| formula | symmetry | functional | cell volume per atom [Å3/atom] | measured |
|---|---|---|---|---|
| FeInLa4 | Immm | DFT-r2SCAN | 30.4 | - |
| CeNd2Rb3Se6 | C2/m | r2SCAN+rVV10 | 32.4 | - |
| CsCl-type MgRh | - | DFT-r2SCAN | 14.8 | volume 14.88 Å³/atom (diffraction) |
| Bi2CaO8Os | P2/m | DFT-r2SCAN | 14.7 | - |
| Li3Pm2SmS6 | C2/m | DFT-r2SCAN | 21.7 | - |
| CuLaZn | Pnma | DFT-r2SCAN | 20.8 | - |
| AgCl8Co2Cs3 | P-3m1 | r2SCAN+U+rVV10 | 30.2 | - |
| K3Cd2OsO6 | C2/m | DFT-r2SCAN | 14.4 | - |
| GeV3 | P4/mmm | DFT-r2SCAN | 13.4 | GeV3 (Pm-3n): volume 13.61 Å³/atom (diffraction) |
| Ir8Mn | I4/mmm | DFT-r2SCAN | 14.1 | - |
| Ag2BiNaO4 | P4/nmm | DFT-r2SCAN | 15.4 | - |
| Ba6Ga4O15Sc2 | P2/c | DFT-r2SCAN | 15.4 | - |